First-principles data

Compound & Space group & Case & Functional & Remark & Volume [Å³ per atom] & expt. \\
\hline
Pt1 Si1 Zr1 & P4₂22 & - & GGA-PBEsol & - & 19 & Pt1 Si1 Zr1 (Pnma): volume 16.17 Å³/atom (295 K, diffraction) \\
calcite-type FeCO₃ & - & ↑↓↑↓ spin stacking of (101̄0) planes & GGA-PBEsol & - & 9 & FeCO3 (R-3c): volume 9.77 Å³/atom (diffraction) \\
WRu3 & Pm-3m & - & GGA-PBE & - & 14 & - \\
B1 InN & - & - & AM05 & - & 13 & InN (P63mc): volume 15.39 Å³/atom (diffraction) \\
O3 Si1 Zn1 & Imm2 & - & GGA-PBEsol & - & 9 & O3 Si1 Zn1 (C2/c): volume 11.05 Å³/atom (diffraction) \\
Ge1 Si11 & P4̄m2 & +2.4% (001) biaxial strain & r2SCAN meta-GGA & - & 21 & - \\
Bi1 Cu4 In1 & F4̄3m & - & PET-OMat-S (machine-learned potential) & - & 17 & - \\
Al1 C1 Nb1 Ti1 & P6̄m2 & - & optB88-vdW & - & 14 & - \\
In2GeSiO7 & Cm & -0.75% uniaxial strain along [100] & SevenNet-l3i5+D3(BJ) (machine-learned potential) & - & 13 & - \\
Ba1 O6 Sr1 Zr2 & Amm2 & +1.5% (100) biaxial strain & rigid-ion Morse (force field) & doubtful & 15 & - \\
Mg1 Ta3 & Pm3̄n & - & r2SCAN meta-GGA & - & 18 & - \\
Al3 Ta2 & P4/m & - & GGA-PBEsol & - & 16 & - \\
Al3 Ni3 Y1 Zr2 & Imm2 & - & PET-OMat-S (machine-learned potential) & - & 17 & - \\
Al4 N3 P1 & P4̄3m & - & PET-OMat-S (machine-learned potential) & - & 13 & - \\
CsCl-type NiAl & - & -1.6% (111) biaxial strain & GGA-PBEsol & - & 11 & unstrained NiAl (Pm-3m): volume 11.96 Å³/atom (diffraction) \\
Cd1 Se1 Te1 Zn1 & R3m & +1.2% (101̄0) biaxial strain & GGA-PBE & - & 30 & - \\
4H-SiC & P63mc & -1.6% uniaxial strain along [0001] & GGA-PBE & - & 10 & unstrained SiC (51-layer polytype, R3m): volume 10.34 Å³/atom (diffraction) \\
O10 Sb1 Ta3 & Pm & uniaxial [010] strain of +2.25% & PET-OMat-S+D3(BJ) (machine-learned potential) & - & 14 & - \\
BaPbZr2O6 & Amm2 & -3% biaxial strain in the (100) plane & GGA-PBEsol & - & 14 & - \\
ordered Mg₀.₇₅Zn₀.₂₅O & Cmmm & uniaxial [100] strain of +0.5% & rigid-ion Morse (force field) & - & 9 & - \\
Ga5 In1 Sb6 & P3m1 & - & GGA-PBEsol & - & 30 & - \\
PbSnPBi & R3m & - & PET-MAD-S 1.6+D3(BJ) (machine-learned potential) & - & 37 & - \\
Hf5CN4 & R-3m & -2.4% biaxial strain in the (0001) plane & PET-OMAD-S (machine-learned potential) & - & 11 & - \\
Bi1 Sb1 Te1 & P3m1 & uniaxial [11̄00] strain of +4.5% & PET-MAD-S 1.6 (machine-learned potential) & - & 35 & - \\